Simulation summary

According to HSE06+D3(BJ), Tc(Mn) in CoMnO4 [C2/m] (1 in 6) has a theoretical widest gap in the density of states around EF of 1.125 eV, a theoretical energy separation between the highest filled and lowest empty states of 1.125 eV, a net μ_spin per cell of 18 μB and a maximum spin magnetic moment on a single atom of 2.767 μB.

According to HSE06 hybrid DFT, ZnSr2Te2F2 [P-4m2] has a theoretical widest gap in the density of states around EF of 2.691 eV and a theoretical energy separation between the highest filled and lowest empty states of 2.691 eV.

According to MS0, SeO2 [Pmc21] has a theoretical widest gap in the density of states around EF of 3.676 eV and a theoretical energy separation between the highest filled and lowest empty states of 3.676 eV.

According to DD-RSH-CAM, Co(Sc) in orthorhombic perovskite ScYO3 (1 in 8) has a theoretical widest gap in the density of states around EF of 6.694 eV and a theoretical energy separation between the highest filled and lowest empty states of 6.694 eV. In experiments on ScYO3 (amorphous), the band gap is 6.0 eV (film).

According to HSE06+D3(BJ), a neutral Sb-on-Te antisite (site 5 of 5) in Bi2Sb2STe5 [Cm] (30-atom cell) has a theoretical widest gap in the density of states around EF of 0.296 eV and a theoretical energy separation between the highest filled and lowest empty states of 0.000 eV.

According to HSE06+D3(BJ), neutral V(Te) (site 1 of 2) in ScSb3Se4Te2 [P1] (30-atom cell) has a theoretical widest gap in the density of states around EF of 0.640 eV and a theoretical energy separation between the highest filled and lowest empty states of 0.640 eV.

At the DSH level, Ti2ZrCaO7 [C2] shows a theoretical widest gap in the density of states around EF of 7.123 eV and a theoretical energy separation between the highest filled and lowest empty states of 7.123 eV.

According to rVV10, NbOI3 [C2] has a theoretical widest gap in the density of states around EF of 0.660 eV and a theoretical energy separation between the highest filled and lowest empty states of 0.660 eV.

According to HSE06 hybrid DFT, Tl substituting for In (site 1 of 2) in RbAcIn2Br6 [R3] (1 in 6) has a theoretical widest gap in the density of states around EF of 4.022 eV and a theoretical energy separation between the highest filled and lowest empty states of 4.022 eV.

At the r²SCANh level, Pb(Ta) (next to 4 N and 2 O) in gamma-TaNO (1 in 16) shows a theoretical widest gap in the density of states around EF of 1.561 eV, a theoretical energy separation between the highest filled and lowest empty states of 1.561 eV, a net μ_spin per cell of 1 μB and a maximum spin magnetic moment on a single atom of 0.651 μB. Experimentally, undoped TaNO (C2/m) has an optical gap of 2.15 eV (roughly, at an unstated temperature).

According to r²SCANh, CdAs2 [I4122] has a theoretical widest gap in the density of states around EF of 1.078 eV and a theoretical energy separation between the highest filled and lowest empty states of 1.078 eV. In the lab, CdAs2 (I4122) shows a band gap of 1.0 eV (approximate value, crystalline).

According to vdW-DF2, Cd(Li) in Li2O [Fm-3m] (1 in 32) has a theoretical widest gap in the density of states around EF of 2.853 eV and a theoretical energy separation between the highest filled and lowest empty states of 0.281 eV. When undoped Li2O (Fm-3m) is measured, the band gap is 8.0 eV (single crystal).